First-principles data

With DFT (PBEsol), we obtain for a sheet of AsSbSTe2 (+1.5% biaxial strain in its plane) an average nearest-neighbor distance ⟨d_NN⟩ of 2.797 Å, a vertical distance between the top and bottom atoms of 6.777 Å, a minimum distance from S to its nearest neighbors of 2.684 Å and a maximum distance from S to its first-shell neighbors of 2.684 Å.
With PBEsol0, we obtain for wurtzite CuI a calculated bandgap energy of 2.4 eV. Experiment gives CuI (sphalerite, F-43m) a band gap of 2.95 eV (298 K, direct).
With TPSS, we obtain for Fe₇Co₄Ni₃ in Pm (remark: doubtful: it includes the strain energy of another functional's geometry) an E_form of 0.0 eV per atom.
With r2SCAN meta-GGA, we obtain for monoclinic HfO₂ an average volume per atom of 12 Å³ per atom. As measured, it has a volume of 11.53 Å³/atom (diffraction).